Calculations on VW3Si4 (Pmm2) with DFT-PBEsol yield a mean atomic volume of 14.3 Å³ per atom.
Calculations on Ga5AlP6 (P3m1) (uniaxial [1-100] strain of -0.5%) with MACE-MPA-0 (machine-learned potential) yield a mean atomic volume of 20.9 Å³ per atom.
With GFN1-xTB (tight binding), we obtain for Ge3Si5 (P3m1) (-1% equibiaxial strain in (0001)) a mean atomic volume of 22.5 Å³ per atom.
Calculations on CdZnS2 (P6_3mc) (-2% equibiaxial strain in (10-10)) with Stillinger-Weber (force field) yield a mean atomic volume of 21.6 Å³ per atom.
With PET-OMat-S (machine-learned potential), we obtain for Na5Cl4Br (R-3m) a mean atomic volume of 24.0 Å³ per atom.
Calculations on Hg2ZnTe3 (C2) with PET-OMat-S (machine-learned potential) yield a mean atomic volume of 31.8 Å³ per atom.
With DFT-PBEsol, we obtain for PbHgS2 (R-3m) a mean atomic volume of 22.9 Å³ per atom.
Calculations on TiSSe (P3m1) with DFT (LDA) yield a mean atomic volume of 18.8 Å³ per atom.
With DFT-PBEsol, we obtain for RuCo3Si8 (Cmmm) a mean atomic volume of 13.2 Å³ per atom.
In the lab, NbO2 (I41/a) shows a volume of 11.72 Å³/atom (diffraction). With SevenNet-l3i5 (machine-learned potential), we obtain for NbO2 (I41/amd) a mean atomic volume of 12.5 Å³ per atom.
Calculations on Mn2PI (P-6m2) with DFT-PBE (remark: not the ground state) yield a mean atomic volume of 20.0 Å³ per atom.
Calculations on In3P2As (I-4m2) with PBE+D3(BJ) yield a mean atomic volume of 26.4 Å³ per atom.
Calculations on EuNi4Cd4 (P6_3/mmc) with PBE+U yield a mean atomic volume of 19.1 Å³ per atom.
Calculations on NaScHf2O6 (I-42m) with MACE-MPA-0 (machine-learned potential) yield a mean atomic volume of 12.6 Å³ per atom.
With DFT-PBEsol, we obtain for Ti2CrN3 (C2/c) a mean atomic volume of 9.0 Å³ per atom.
Calculations on CaMg4Sc (R3m) with PBE+U yield a mean atomic volume of 25.7 Å³ per atom.